DFT results

compound	space group	method	remark	result	expt.
SrFe2Ge2	Pmmn	r2SCAN	-	largest atomic magnetic moment 2.79 μ_B; magnetization 0.00 T; unsigned degree of spin polarisation at EF 0.0 %; energy advantage of parallel spin alignment over the best alternative arrangement -50.7 meV per magnetic atom	-
ScNi2Si3	I4/mmm	r2SCAN	-	largest atomic magnetic moment 0.34 μ_B; magnetization 0.05 T; unsigned degree of spin polarisation at EF 4 %; energy advantage of parallel spin alignment over the best alternative arrangement 0.0 meV per magnetic atom	-
CaMnTeO6	P6322	r2SCAN+U	-	largest atomic magnetic moment 2.61 μ_B; magnetization 0.00 T; energy advantage of parallel spin alignment over the best alternative arrangement -1 meV per magnetic atom	-
U3WO9(OH)3	R3	r2SCAN+U	-	largest atomic magnetic moment 0.88 μ_B; magnetization 0.00 T; energy advantage of parallel spin alignment over the best alternative arrangement -3.8 meV per magnetic atom	-
CuCrCl4	P1	r2SCAN	-	largest atomic magnetic moment 2.68 μ_B; magnetization 0.24 T; energy advantage of parallel spin alignment over the best alternative arrangement 3.2 meV per magnetic atom	-
Li3Cr3SiO8	P2/m	r2SCAN+U	-	largest atomic magnetic moment 2.41 μ_B; magnetization 0.00 T; energy advantage of parallel spin alignment over the best alternative arrangement -70 meV per magnetic atom	-
NbCo2Pt	I-4m2	r2SCAN+rVV10	-	largest atomic magnetic moment 1.64 μ_B; magnetization 0.48 T; unsigned degree of spin polarisation at EF 29 %; energy advantage of parallel spin alignment over the best alternative arrangement 34 meV per magnetic atom	-
Fe2Hg3Se2	I4/mmm	r2SCAN	-	largest atomic magnetic moment 3.05 μ_B; magnetization 0.00 T; energy advantage of parallel spin alignment over the best alternative arrangement -280 meV per magnetic atom	-
KCr3Se3S2	C2/m	PBE	-	largest atomic magnetic moment 2.80 μ_B; magnetization 0.00 T; energy advantage of parallel spin alignment over the best alternative arrangement -52 meV per magnetic atom	-
Li3Cr2VO6	C2/m	r2SCAN+U	-	largest atomic magnetic moment 2.41 μ_B; magnetization 0.00 T; energy advantage of parallel spin alignment over the best alternative arrangement -50 meV per magnetic atom	-
GdGa	Cmcm	r2SCAN	-	largest atomic magnetic moment 7.25 μ_B; magnetization 1.83 T; unsigned degree of spin polarisation at EF 16 %; energy advantage of parallel spin alignment over the best alternative arrangement 6 meV per magnetic atom	ordered moment = 6.7 μB (for Gd, 3.6 K, neutron powder diffraction)
Cs3Cr3Te4	P6_3/m	r2SCAN+rVV10	-	largest atomic magnetic moment 3.51 μ_B; magnetization 0.00 T; energy advantage of parallel spin alignment over the best alternative arrangement -234 meV per magnetic atom	-
Li2NbV3O8	P4_332	r2SCAN+U	the magnetic order is undecided	largest atomic magnetic moment 1.51 μ_B; magnetization 0.47 T	-
LiRuWO6	Pbcn	r2SCAN+rVV10	-	largest atomic magnetic moment 1.32 μ_B; magnetization 0.00 T; energy advantage of parallel spin alignment over the best alternative arrangement -153 meV per magnetic atom	-
UIr2As2	P4/nmm	r2SCAN	-	largest atomic magnetic moment 2.47 μ_B; magnetization 0.00 T; unsigned degree of spin polarisation at EF 0.0 %; energy advantage of parallel spin alignment over the best alternative arrangement -54 meV per magnetic atom	-
NaMn2N2	I4/mmm	r2SCAN	-	largest atomic magnetic moment 2.96 μ_B; magnetization 0.00 T; unsigned degree of spin polarisation at EF 0.0 %; energy advantage of parallel spin alignment over the best alternative arrangement -362.7 meV per magnetic atom	-